We ran optB88-vdW on TiGeSi2O8 (Immm, no. 71) and found that its mean atomic volume is 9.1 Å^3/atom.
When Ti5Nb (P6/mmm) is calculated with PET-OMat-S (machine-learned potential), the mean atomic volume is 17.4 Å^3/atom.
When wurtzite BeS (P63mc) (+2% biaxial strain in the (0001) plane) is calculated with PET-MAD-S 1.6 (machine-learned potential), the mean atomic volume is 15.0 Å^3/atom.
When BeZn3SeTe3 (Amm2, no. 38) is calculated with r2SCAN+D4, the mean atomic volume is 25.2 Å^3/atom.
We ran MACE-MPA-0 (machine-learned potential) on Ba2MgN6C6O6 (R-3, no. 148) and found that its mean atomic volume is 11.9 Å^3/atom. In experiments on Ba2MgN6C6O6 (R-3), the volume is 11.37 Å³/atom (153 K, diffraction).
When MoGaO4 (I4_1md, no. 109) is calculated with HSE06, the mean atomic volume is 10.5 Å^3/atom.
When Y2AsO2 (I4/mmm, no. 139) is calculated with HSE06, the mean atomic volume is 18.2 Å^3/atom.
When WPd4 (I4/m, no. 87) is calculated with vdW-DF3-opt1, the mean atomic volume is 14.7 Å^3/atom.
We ran PET-OMAD-S (machine-learned potential) on AlB2-type NbB2 and found that its mean atomic volume is 9.1 Å^3/atom.
When wurtzite MgSe (P63mc) (-1.2% biaxial strain in the (10-10) plane) is calculated with PET-MAD-S 1.6 (machine-learned potential), the mean atomic volume is 26.1 Å^3/atom.
When Ga4BAs5 (I-4m2, no. 119) (-2% [100] uniaxial strain) is calculated with revPBE0, the mean atomic volume is 20.9 Å^3/atom.
When CdMg2STe2 (C222) is calculated with SevenNet-l3i5 (machine-learned potential), the mean atomic volume is 27.5 Å^3/atom.
We ran r2SCAN on Zr2TiN3 (Immm) and found that its mean atomic volume is 11.3 Å^3/atom.
We ran r2SCAN on ZnGeO3 (Amm2, no. 38) and found that its mean atomic volume is 14.3 Å^3/atom.
When Ta2As (P-62m, no. 189) is calculated with LAK, the mean atomic volume is 17.2 Å^3/atom.
We ran vdW-DF-C09 on RuPtGa2 (Fm-3m, no. 225) and found that its mean atomic volume is 14.1 Å^3/atom.